InB$_2$As$_3$ (P-3m1)
functional: PBE+D3(BJ)
volume: 17.3 Å^3/atom

Pb$_2$SnS$_2$Se (Imm2), +1% uniaxial strain along [100]
functional: DFT-LDA
volume: 25.0 Å^3/atom

wurtzite ZnS (P6$_3$mc), -2.4% biaxial strain in the (0001) plane, other dimensions held
functional: DFT (PBEsol)
total energy per atom referenced to zero strain: 14.30 meV/atom
average in-plane normal stress (+ tensile, − compressive): -4.951 GPa

HgZnSe$_2$ (P3m1)
functional: DFT-LDA
incompressibility: 62 GPa

TiRuIrAl (P4mm)
functional: DFT (PBE)
elastic modulus C$_{44}$: 112.2 GPa
ν$_{VRH}$: 0.309
longitudinal acoustic velocity (polycrystalline average): 5.690 km s⁻¹
isotropic aggregate V$_S$: 2.991 km s⁻¹
elastic Debye temperature θ$_D$: 410.1 K

TiSiO$_4$ (Cmmm)
functional: DFT-LDA
G$_{Hill}$: 153.1 GPa
isotropic Young's modulus in the Voigt–Reuss–Hill (VRH) scheme: 387.8 GPa
ν$_{VRH}$: 0.267
longitudinal acoustic velocity (polycrystalline average): 10.54 km s⁻¹
isotropic aggregate V$_S$: 5.947 km s⁻¹

trigonal ZrWTaC3 (P3m1)
functional: DFT (PBE)
DOS near E$_F$ (about ±0.2 eV): 0.343 states/eV per atom

LaTaN$_2$O (Fmmm), +1% uniaxial strain along [010]
functional: DFT (PBEsol)
volume: 13.0 Å^3/atom

Cr$_3$Ir (Pm-3n), +1.6% uniaxial strain along [110], other dimensions held
functional: DFT (PBEsol)
DOS near E$_F$ (about ±0.2 eV): 1.517 states/eV per atom
total energy per atom referenced to zero strain: 4.115 meV/atom
uniaxial normal stress (compression negative): 6.833 GPa

NbW3S7Se (Pm), -0.75% uniaxial strain along [010]
functional: vdW-DF2
calculated band gap: 0.00 eV

LiSrAlF$_6$ (P312), on the lattice of LiCaAlF6
functional: DFT (PBEsol)
lowest ω$_{opt}$(Γ) (< 0 if imaginary): 42.89 cm^-1

Sn (P63/mmc)
functional: DFT (PBEsol)
mean nearest-neighbour distance: 2.825 angstrom
lattice constant a: 4.618 angstrom
unit-cell edge length c: 15.10 angstrom
⟨d⟩ from the Sn site to its 4 NNs: 2.829 angstrom

breithauptite (NiSb), +1.5% biaxial strain in the (0001) plane
functional: DFT (PBE)
lattice constant a: 4.029 angstrom
unit-cell edge length c: 5.097 angstrom
volumetric mass density: 8.365 g/cc
mean nearest-neighbour distance: 2.600 angstrom
min. Sb–1NN distance: 2.652 angstrom
longest Sb bond length in the first coordination shell: 2.652 angstrom
observed: unstrained NiSb (NiAs type, P63/mmc): a = 3.933, c = 5.135 Å (298 K); unstrained NiSb (breithauptite, P63/mmc): density = 8.639 g/cm³ (X-ray density)

Ba$_2$Al$_4$AsP$_3$ (P2$_1$), -0.5% uniaxial strain along [100]
functional: DFT (PBE)
longest As bond length in the first coordination shell: 2.567 angstrom
average transverse strain: 0.180 %

Sc$_3$AlN$_4$ (P4/mmm), -2.4% uniaxial strain along [110]
functional: PET-OMAD-S+D3(BJ) (machine-learned potential)
volume: 10.1 Å^3/atom

YScAl$_2$N$_4$ (C2/m)
functional: PET-OMAD-S (machine-learned potential)
G$_{Hill}$: 111.9 GPa
isotropic Young's modulus in the Voigt–Reuss–Hill (VRH) scheme: 281.1 GPa
ν$_{VRH}$: 0.256
longitudinal acoustic velocity (polycrystalline average): 8.432 km s⁻¹
isotropic aggregate V$_S$: 4.829 km s⁻¹
elastic Debye temperature θ$_D$: 728.3 K

Ge3C (P-4m2), +2.4% biaxial strain in the (110) plane, other dimensions held
functional: DFT (PBEsol)
remark: doubtful
total energy per atom referenced to zero strain: 13.21 meV/atom

glaserite-type K$_3$NaCr$_2$O$_8$, +3% uniaxial strain along [0001]
functional: DFT-LDA
remark: doubtful
directionally averaged hole effective mass (harmonic mean): 3.833 mₑ

Cd$_3$In (Pm-3m)
functional: DFT (PBE)
DOS near E$_F$ (about ±0.2 eV): 0.365 states/eV per atom
mean Fermi velocity ⟨v$_F$⟩: 12.90 10⁵ m/s
G$_{Hill}$: 4.35 GPa
isotropic Young's modulus in the Voigt–Reuss–Hill (VRH) scheme: 12.57 GPa
elastic modulus C$_{11}$: 53.72 GPa
elastic modulus C$_{12}$: 29.39 GPa

CdZnSeTe (R3m), +2.4% biaxial strain in the (10-10) plane, other dimensions held
functional: DFT (PBE)
lowest ω$_{opt}$(Γ) (< 0 if imaginary): -106.1 cm^-1

Ga$_2$B$_2$N$_3$As (Pmm2)
functional: DFT-LDA
directionally averaged hole effective mass (harmonic mean): 1.312 mₑ

NiPO3, sheet
functional: DFT (r2SCAN)
remark: not the ground state
maximum site-projected spin moment: 1.657 μB

Co$_2$HfSi$_2$ (I4/mmm), at 4 GPa
functional: DFT (PBEsol)
volume: 12.7 Å^3/atom

Cs$_5$Cl$_3$Br$_2$ (Immm)
functional: optB88-vdW
formation energy from the elements: -2.36 eV atom⁻¹

ScAl$_3$O$_6$ (R3), +3.6% uniaxial strain along [0001]
functional: rigid-ion Morse (force field)
total energy per atom referenced to zero strain: 12.60 meV/atom
uniaxial normal stress (compression negative): 12.29 GPa

Bi$_2$Te$_3$ (R-3m), +1.2% biaxial strain in the (0001) plane
functional: GFN1-xTB (tight binding)
volume: 30.4 Å^3/atom
observed: unstrained Bi2Te3 (R-3m): volume = 33.87 Å³/atom (diffraction)

Cr$_3$Ru$_3$P$_2$ (Pm), +2% biaxial strain in the (010) plane
functional: DFT (PBEsol)
remark: doubtful
total energy per atom referenced to zero strain: 13.09 meV/atom

β-LiGaO$_2$
functional: DFT-LDA
volumetric mass density: 4.400 g/cc
mean nearest-neighbour distance: 1.852 angstrom
lattice constant a: 5.325 angstrom
b: 6.249 angstrom
unit-cell edge length c: 4.930 angstrom
minimum nearest-neighbour distance for Ga: 1.827 angstrom
observed: density = 4.187 g/cm³ (orthorhombic, point group mm2, single crystal), a = 5.402, b = 6.372, c = 5.007 Å (orthorhombic wurtzite-like, 300 K, Pna21 setting, on the paper's own axes)

HgPI (R3m)
functional: MACE-MPA-0 (machine-learned potential)
remark: doubtful: it includes the strain energy of another functional's geometry
formation energy from the elements: 0.05 eV atom⁻¹

InGaAsSb (Pmm2), on the lattice of InGaPSb
functional: DFT (r2SCAN)
remark: doubtful: the gap is so narrow that the bands may be crossed or inverted
calculated direct band gap: 0.044 eV

ZrSe$_2$, two-dimensional crystal, -2.4% uniaxial strain along a shortest lattice vector
functional: MACE-MPA-0 (machine-learned potential)
lowest ω$_{opt}$(Γ) (< 0 if imaginary): 122.6 cm^-1

L10 PtZn, +1% biaxial strain in the (001) plane, other dimensions held
functional: revPBE
calculated band gap: 0.00 eV